Calculated properties

Crystal; Symmetry; Case; Method; Remark; Result; measured
FeNi2; I4/mmm; -; rev-vdW-DF2; -; "mean density of states in a window of roughly ±0.2 eV centred on EF 0.855 states/eV per atom; mean magnitude of the group velocity on the Fermi surface 3.488 10⁵ m/s; spin polarization ratio near the Fermi energy -54.10 %; maximum atom-resolved spin moment 2.547 Bohr magnetons"; -
BaSr2O3; P-3m1; -2% uniaxial deformation along [0001]; RPBE; without LO-TO splitting; highest optical phonon frequency at Γ 411 1/cm; -
NbMoSSe3; P3m1; -; SevenNet-l3i5 (machine-learned potential); doubtful: it includes the strain energy of another functional's geometry; heat of formation -0.78 eV atom⁻¹; -
W2S3Se; -; 2D form, uniaxially strained by +2% along a shortest lattice vector; Stillinger-Weber (force field); -; "strain energy per atom 4.313 meV per atom; 2D uniaxial stress σ (positive in tension) 2.345 N/m"; -
LaYV2O6; Pmn2_1; strained +4.5% in shear between [001] and [100]; SevenNet-0 (machine-learned potential); -; "strain energy per atom 3.631 meV per atom; shear stress component 2.152 GPa"; -
YCI; -; 2D form, uniaxially strained by +2% along a shortest lattice vector; GGA-PBE; -; "cell length a 3.989 Å; b-axis lattice constant 7.308 Å; mean NN distance 2.262 Å; vertical height h between the lowest and highest atoms 6.911 Å; shortest bond length from C to its first coordination sphere 1.326 Å; first-shell C bond distance (max.) 1.326 Å"; -
AgGa; Pm-3m; constrained to the IrGa lattice; LAK; -; "mean density of states in a window of roughly ±0.2 eV centred on EF 0.304 states/eV per atom; mean magnitude of the group velocity on the Fermi surface 10.67 10⁵ m/s"; -
Al3PAs2; I-4m2; -; PET-OMAD-S (machine-learned potential); without LO-TO splitting; highest optical phonon frequency at Γ 419 1/cm; -
InB3N4; Imm2; external pressure of 3 GPa; LDA; -; mean density of states in a window of roughly ±0.2 eV centred on EF 0.064 states/eV per atom; -
Co2ZrSi2; I4/mmm; -; GGA-PBE; doubtful: it includes the strain energy of another functional's geometry; heat of formation -0.79 eV atom⁻¹; -
LaGaAl2O6; R3; -; GGA-PBE; without LO-TO splitting; highest optical phonon frequency at Γ 698 1/cm; -
YSn2Pb; P4/mmm; -; GGA-PBE; -; heat of formation -0.38 eV atom⁻¹; -
tetragonal silicon disulfide; -; -; PBE+D3(BJ); -; "cell length a 5.383 Å; unit-cell parameter c 8.790 Å; crystal density 2.405 g/cm^3; mean NN distance 2.146 Å; d_min(Si–any atom) 2.146 Å"; "a = 5.42, c = 8.718 Å (diffraction); SiS2 (orthorhombic, Ibam): density = 2.04 g/cm³"
LaOBiS2; P4/nmm; +1.5% uniaxial deformation along [110]; PET-MAD-S 1.6+D3(BJ) (machine-learned potential); without LO-TO splitting; highest optical phonon frequency at Γ 494 1/cm; -
Ta3V7Si6; P-62m; -; SCAN; doubtful: it includes the strain energy of another functional's geometry; heat of formation -0.58 eV atom⁻¹; -
Ga3AlP2As2; Pmm2; -; HSE06@PBE; -; theoretical E_gap 1.87 eV; -